DFT results

Crystal & Symmetry & System & Method & Remark & Result & measured \\
\hline
Ir4 S3 Sb4 Te1 & R3 & - & HSE06 & - & theoretical smallest direct gap 2.022 eV; median energy of the optical transitions 4.737 eV & - \\
GeClF3 & Cmc21 & at 3 GPa & HSE06+D3 & - & theoretical smallest direct gap 6.245 eV & - \\
B1 Ga4 P5 & R3m & - & HSE06 & - & theoretical smallest direct gap 1.416 eV & - \\
Hg3 S6 Se2 Zn5 & P3m1 & (0001) biaxial strain, ε = +0.8% & HSE06 & - & theoretical smallest direct gap 0.776 eV & - \\
Cd1 Hg1 Mg1 Te4 Zn1 & Pmm2 & uniaxial strain ∥ [010]: +1% & optB86b-vdW & - & theoretical smallest direct gap 0.572 eV & - \\
Sc2O3 (scandium sesquioxide) & Pbca & (100) biaxial strain, ε = +3.6% & HSE06 & - & theoretical smallest direct gap 5.733 eV; hole mass (harmonic mean over directions) 1.299 m_e; mean in-plane stress, positive in tension 10.26 GPa & unstrained Sc2O3 (cubic, Ia-3): band gap = 6.0 eV \\
InSeI (indium selenide iodide) & P3m1 & in the unit cell of InSeBr & LDA & - & theoretical smallest direct gap 1.318 eV & - \\
Ca6 Li1 N3 Na2 Se3 & C2/m & (100) biaxial strain, ε = +3% & mBEEF & - & theoretical smallest direct gap 1.365 eV & - \\
Ag6 Ge1 O8 S1 & I41/amd & (001) biaxial strain, ε = +0.5% & HSE06 & - & theoretical smallest direct gap 0.776 eV & - \\
Al2 As3 B1 & Imm2 & +2.25% [001]/[100] shear strain & DD-r2SCANH & - & theoretical smallest direct gap 1.812 eV & - \\
Ge1 I1 O6 Sc1 & P312 & in the unit cell of ScPbIO6 & HSE06 & - & theoretical smallest direct gap 3.262 eV; median energy of the optical transitions 7.876 eV & - \\
Ge1 Si6 Sn1 & I-4 & (100) biaxial strain, ε = +1.2% & r2SCAN-L & - & theoretical smallest direct gap 0.770 eV & - \\
Ag1 O6 Ra2 Re1 & Fm-3m & - & revTPSS & - & theoretical smallest direct gap 0.986 eV & - \\
chalcopyrite silver gallium disulfide & I-42d & - & r2SCANh & - & theoretical smallest direct gap 2.192 eV & band gap = 2.64 eV (optical absorption edge) \\
As4 Cd1 Ga2 Si1 & I-42m & - & TPSSh & - & theoretical smallest direct gap 1.050 eV & - \\
RbAuF6 & R-3 & - & r2SCAN0 & - & theoretical smallest direct gap 5.620 eV & - \\
Pb5 Se2 Te3 & Immm & - & HLE17 & - & theoretical smallest direct gap 1.231 eV & - \\
Al1 Ga4 In1 N6 & Cmmm & uniaxial strain ∥ [001]: +1.6% & HSE06 & - & theoretical smallest direct gap 2.713 eV; energy relative to the unstrained cell 1.897 meV/atom; uniaxial stress, positive in tension 3.698 GPa & - \\
Ca2 Cd1 O3 & P-3m1 & - & GW (G0W0@r2SCAN) & - & theoretical smallest direct gap 4.460 eV & - \\
Y4Li4Se3STe4 & Pm & - & DD-PBE0 & - & theoretical smallest direct gap 2.713 eV & - \\
MgAl2Te4 & Ama2 & - & HSE06 & - & theoretical smallest direct gap 1.734 eV & - \\
SnCd4S3Se2 & C2/m & - & EV93 & doubtful: the gap is so narrow that the bands may be crossed or inverted & theoretical smallest direct gap 1.366 eV & - \\
β-TaNO & P21/c & - & r2SCAN & - & theoretical smallest direct gap 2.580 eV & smallest direct gap = 2.67 eV (powder, optical) \\
Al1 C1 O1 Y1 & P63mc & - & HSE06 & - & theoretical smallest direct gap 3.135 eV; median energy of the optical transitions 6.772 eV & - \\
O1 Sr2 Te1 & P4/nmm & 4 GPa & MGGAC & - & theoretical smallest direct gap 2.552 eV & - \\
Ca4 N2 Se1 & Cmcm & - & HSE06 & - & theoretical smallest direct gap 1.885 eV & - \\
C6H14N2 & P21/c & (001) biaxial strain, ε = +2.25% & DD-PBE0 & - & theoretical smallest direct gap 7.942 eV & - \\
36H-carborundum & - & - & HSE06 & - & theoretical smallest direct gap 3.937 eV & SiC (cubic, F-43m): smallest direct gap = 6.0 eV (300 K) \\
Nb1 O6 Pb2 Y1 & C2/m & - & HSE06 & - & theoretical smallest direct gap 3.277 eV & - \\
Ag2 Cd1 Ga2 S8 Zn3 & P1 & uniaxial strain ∥ [010]: +3% & GLLB-SC & - & theoretical smallest direct gap 2.769 eV & - \\
S3 Sb4 Se2 Te1 & P3m1 & uniaxial strain ∥ [1-100]: +0.75% & GW (G0W0@HSE06) & - & theoretical smallest direct gap 0.821 eV & - \\
Cd1 Pb2 S3 & I4/mmm & (110) biaxial strain, ε = +1% & DSH & - & theoretical smallest direct gap 1.634 eV & - \\